crystal & symmetry & theory & remark & E$_{f}$ [eV atom⁻¹] & lab value \\
\hline
TiSnTaS6 & P3m1 & r2SCAN+D3(BJ) & - & -1.12 & - \\
CoNi$_{3}$Pt$_{2}$ & P3m1 & PBEsol & - & 0.06 & - \\
K$_{3}$Ag$_{3}$As$_{2}$ & R$\bar{3}$m & PBEsol+SOC & doubtful: it includes the strain energy of another functional's geometry & -0.33 & - \\
Zr$_{3}$CuZn$_{2}$ & P4/mmm & PBEsol & - & -0.23 & - \\
ScZr3 & P-6m2 & r2SCAN & - & -0.01 & - \\
Ti$_{6}$PdSn & Pm$\bar{3}$ & PET-MAD-S 1.6 (machine-learned potential) & - & -0.31 & - \\
IrPd2Al4 & Cmmm & HSE06 & doubtful: it includes the strain energy of another functional's geometry & -0.96 & - \\
WSi3C4 & Amm2 & MACE-MPA-0 (machine-learned potential) & - & 0.06 & - \\
W3Ta & Pm-3n & OFR2 & - & 0.12 & - \\
Al$_{2}$PAsO$_{8}$ & Cmmm & RPA@r2SCAN & - & -2.43 & - \\
NiAuAl2 & P3m1 & PBEsol & - & -0.15 & - \\
HfZrTiTeO$_{5}$ & P1 & MACE-MPA-0 (machine-learned potential) & doubtful: it includes the strain energy of another functional's geometry & -2.84 & - \\
HgInBiSe & R3m & PET-OMAD-S (machine-learned potential) & - & -0.08 & - \\
Si$_{3}$GeS$_{8}$ & P1 & LDA & doubtful: it includes the strain energy of another functional's geometry & -0.65 & - \\
PdAu$_{3}$ & Imm2 & PBEsol & - & -0.06 & PdAu3 (alloy, Fm-3m): formation enthalpy -32 kJ/mol (298 K, direct reaction calorimetry) \\
CaLaPdCu & Amm2 & PBEsol & - & -0.43 & - \\